r²SCAN gives tetragonal Ta5Ge3 in I4/mcm a plasma frequency of 2.49 eV, a rms Fermi velocity of 3.11 ×10⁵ m/s, a resistivity times mean free path of 27.5 ×10⁻¹⁶ Ω m², a lowest plasma frequency of 2.27 eV, a highest plasma frequency of 2.87 eV and a resistivity times mean free path along best axis of 23.7 ×10⁻¹⁶ Ω m².

r²SCAN predicts that GdOsIrSi2 in I-4m2 has a sizes of spin moments (with spin-orbit coupling, Gd) of 7.05 μB.

r2SCAN+rVV10 shifted to the HSE06 gap gives rhombohedral C8H18F6O6P2S2 in R-3m an onset of direct absorption at 1 per μm of 7.69 eV, a calculated onset above band gap of 0.87 eV, an onset of direct absorption at 10 per μm of 9.01 eV, a direct absorption at 589 nm of 0.00 per μm and an efficiency of an ideal solar cell 0.5 μm thick by direct absorption of 0.0 %.

r2SCAN+U predicts that triclinic CrTi6O12 in P-1 has an elastic constant (C11) of 288 GPa, an elastic constant (C12) of 179 GPa, an elastic constant (C13) of 142 GPa, an elastic constant (C22) of 299 GPa, an elastic constant (C23) of 160 GPa and an elastic constant (C33) of 327 GPa.

r²SCAN predicts that tetragonal LaAuAl3 in I4mm has a mean Bader basin volume (La) of 22.9 Å³, a mean Bader basin volume (Au) of 35.6 Å³ and a mean Bader basin volume (Al) of 15.2 Å³.

r²SCAN gives Sr2CaMoO6 in C2/m an electrons per atom (filled shells, Mo 4d) of 3.3, a band centre from the valence band top (filled shells, Mo 4d) of -3.91 eV, an electrons per atom (filled shells, O 2p) of 5.1 and a band centre from the valence band top (filled shells, O 2p) of -1.70 eV.

r²SCAN predicts that monoclinic BiMg2O4 in C2/m has a calculated band gap with spin-orbit coupling of 0.00 eV.

r²SCAN gives hexagonal La3(TeO6)(BO3) in P6_3 an elastic constant (C11) of 171 GPa, an elastic constant (C12) of 80.0 GPa, an elastic constant (C13) of 85.1 GPa, an elastic constant (C33) of 169 GPa and an elastic constant (C44) of 54.7 GPa.

r²SCAN predicts that trigonal MgIr2Zn3Ge2 in P3m1 has a volume of 16 Å³ per atom.

r²SCAN gives orthorhombic K2Zn5P4 in Cmcm a field gradient Vzz (K) of 1.67 ×10²¹ V/m², a field gradient's asymmetry (K) of 0.47, a quadrupole coupling size (K) of 2.43 MHz and a highest NQR line (K) of 1.26 MHz.

r²SCAN gives Ce3FeAlS7 in P63 (remark: One compound that might be among its lowest competing phases, Ce6Al3S14 (from Alexandria, space group P3, with 23 atoms in its primitive cell), went uncalculated, so the energy above the hull may be too low) an energy above hull of 0.0 meV/atom.

r²SCAN predicts that hexagonal Sc2Fe3Ir in P6_3/mmc (remark: metallic, and in good metals electrons carry most of the heat) has a bulk over shear modulus of 1.73, a longitudinal sound speed of 5.26 km/s, a transverse sound speed of 3.00 km/s, a mean sound speed of 3.34 km/s, a Debye temperature of 401 K and a minimum lattice thermal conductivity of 1.0 W/(m K).

r²SCAN predicts that orthorhombic Zr2NbAl in Cmcm has an interband ε2 (3 eV) of 20 and an interband ε2 (5 eV) of 8.3.

r²SCAN predicts that orthorhombic Pt2GaGe in Pmmn has a plasma frequency of 7.17 eV, a rms Fermi velocity of 10.0 ×10⁵ m/s, a resistivity times mean free path of 9.91 ×10⁻¹⁶ Ω m², a lowest plasma frequency of 5.76 eV, a highest plasma frequency of 7.95 eV and a resistivity times mean free path along best axis of 7.86 ×10⁻¹⁶ Ω m².

r²SCAN gives monoclinic LiCuO2 in C2/m an elastic constant (C46) of 4.3 GPa.

r²SCAN gives cubic ScNiCu4 in F-43m a plasma frequency of 4.50 eV, a rms Fermi velocity of 3.49 ×10⁵ m/s and a resistivity times mean free path of 10.2 ×10⁻¹⁶ Ω m².